When As2 Na1 Sn2 (R$\bar{3}$m) (-0.5% isotropic strain within the (0001) plane) is calculated with r2SCAN+D3(BJ), the N(E) within ~0.2 eV of E$_{F}$ is 0.285 states/eV per atom.

When Al2 As3 Ga1 (P3m1) (-1% isotropic strain within the (11$\bar{2}$0) plane) is calculated with HSE06@PBE, the computed lowest direct bandgap is 1.861 eV.

When CuSn5O6 (P4mm) is calculated with r2SCAN+D3(BJ), the enthalpy of formation is -1.27 eV atom⁻¹.

When Pb1 Ti3 (P6$_{3}$/mmc) (at the lattice parameters of Ti$_{3}$Sn) is calculated with optB88-vdW, the computed band gap E$_{g}$ is 0.00 eV.

When N4 Nb3 Ta1 (C2) is calculated with GGA-PBEsol (remark: doubtful), the conduction-band effective mass is 0.49 m0.

We ran GGA-PBE on Al1 Zn1 (Cm) and found that its average volume per atom is 15.9 Å³/atom.

We ran GGA-PBE on Al1 In1 O3 (P6$_{3}$/mmc) (+1% isotropic strain within the (10$\bar{1}$0) plane) and found that its lowest zone-center optical phonon frequency (negative if imaginary) is 88.41 cm^-1.

When La2YAlO6 (P3m1) is calculated with SevenNet-l3i5 (machine-learned potential), the enthalpy of formation is -3.06 eV atom⁻¹.

When Ge5 Si2 Sn1 (P3m1) is calculated with RPBE, the N(E) within ~0.2 eV of E$_{F}$ is 0.067 states/eV per atom.

When Au1 Bi2 Pt1 Sn6 (C2) is calculated with GGA-PBE, the computed band gap E$_{g}$ is 0.00 eV.

When Cu2TlTe2 (I4/mmm) (+0.5% biaxial strain in the (001) plane) is calculated with GGA-PBE, the N(E) within ~0.2 eV of E$_{F}$ is 0.356 states/eV per atom, the ΔE vs. the undeformed cell is 0.192 meV/atom and the ⟨σ$_{∥}$⟩ (tension positive) is 0.263 GPa.

We ran GGA-PBE on Co1 Rh1 (P3m1) (remark: not the ground state) and found that its ħω_p,c is 3.962 eV, its ρ × λ (directional average) is 6.321 10⁻¹⁶ Ω m², its ρλ perpendicular to the c-axis is 5.285 10⁻¹⁶ Ω m² and its ρ$_{0λ}$ along c is 10.40 10⁻¹⁶ Ω m².

When Cd1 Mg1 O4 Zn2 (C2) (Amm2 ordering) is calculated with LDA, the average volume per atom is 13.1 Å³/atom.

We ran AM05 on L12 GaNi$_{3}$ and found that its average volume per atom is 10.9 Å³/atom.

We ran GGA-PBEsol on Hf1 Ir2 Si4 Ti1 (Pm) ((001) biaxial strain, ε$_{∥}$ = +2%, ε$_{⊥}$ = 0) and found that its average nearest-neighbor distance is 2.452 angstrom, its d$_{min}$(Si–first shell) is 2.425 angstrom and its first-shell Si bond distance (max.) is 2.831 angstrom.

When NiCO$_{3}$ (nickel carbonate) (R$\bar{3}$c) is calculated with LDA (remark: not the ground state), the largest single-site spin moment (m$_{max}$) is 1.574 μ_B. In the lab, NiCO3 (R-3c) shows an ordered moment of 1.9 μB (for Ni, at 4.5 K, by neutron diffraction, on a powder).